Calculations on monoclinic Ag7PbP3S12 (P21/c, monoclinic) with OFR2 yield a ΔHf of -0.2 eV atom⁻¹. With r²SCAN, we obtain for hexagonal MnPtGa (P63/mmc) a unit-cell parameter a of 4.326 Å and a length of lattice vector c of 5.577 Å. As measured, it has a = 4.328, c = 5.576 Å (diffraction). Calculations on red bronze KMo3O9 (C2/m, monoclinic) with RPBE yield a total magnetic moment per atom of 0.0 Bohr magnetons per atom. Calculations on rhombohedral Na2SrGeS4 (R3c, rhombohedral) (at the r²SCAN equilibrium geometry) with HSE06 yield a theoretical band-gap energy of 3.8 eV. Measurements on Na2SrGeS4 (R3c) find a band gap of 3.8 eV (powder, optical absorption edge).